Within SevenNet-0 (machine-learned potential), L12 Pd3La is found to have an atomic volume of 19 Å3/atom. As measured, Pd3La (Pm-3m) has a volume of 18.89 Å³/atom (diffraction).